Calculated properties

GGA-PBEsol gives Al$_{23}$Ta$_{4}$ [P6$_{3}$/mmc] a volume of 17.1 Å³/atom.
GGA-PBEsol predicts that Y$_{2}$C electride [R$\bar{3}$m] has a volume of 22.3 Å³/atom. Measurements on it find a volume of 22.71 Å³/atom (diffraction).